Computed values

MnNb8 [Fmmm, #69], at 4 gigapascals by DFT-PBEsol -> average volume per atom 16.4 Å^3/atom
BiFe2AlO6 [P4/mmm] by DFT-r2SCAN -> average volume per atom 11.0 Å^3/atom
AlFe5Ti6 [Immm, #71], at 4 gigapascals by MACE-MPA-0 (machine-learned potential) -> average volume per atom 13.1 Å^3/atom
CaGeSeO6 [P312, #149] by DFT-HSE06 -> average volume per atom 11.6 Å^3/atom
AlAg2Ti [P4/mmm, #123] by MACE-MPA-0 (machine-learned potential) -> average volume per atom 16.8 Å^3/atom
Ga6InSb7 [R3, #146] by MACE-MPA-0+D3(BJ) (machine-learned potential) -> average volume per atom 29.5 Å^3/atom
AlLaO [P4/nmm, #129], ε_biax = +1% in the (001) plane by DFT-r2SCAN -> average volume per atom 22.9 Å^3/atom
MgPb2Sn2Te5 [R3m] by DFT-PBEsol -> average volume per atom 31.0 Å^3/atom
MoAg4Te4 [I-42m, #121] by PET-OMat-S (machine-learned potential) -> average volume per atom 30.2 Å^3/atom
half-Heusler BiNiY, ε_biax = +1% in the (001) plane by DFT-PBEsol -> average volume per atom 22.1 Å^3/atom
C5H9NO6S [P-1], +3% uniaxial strain along [001] by PET-OMAD-S+D3(BJ) (machine-learned potential) -> average volume per atom 9.4 Å^3/atom [experimental value: unstrained C5H9NO6S (P-1): volume = 10.08 Å³/atom (295 K, diffraction)]
Zn3NiTi8 [P4/mmm, #123] by DFT-r2SCAN -> average volume per atom 15.7 Å^3/atom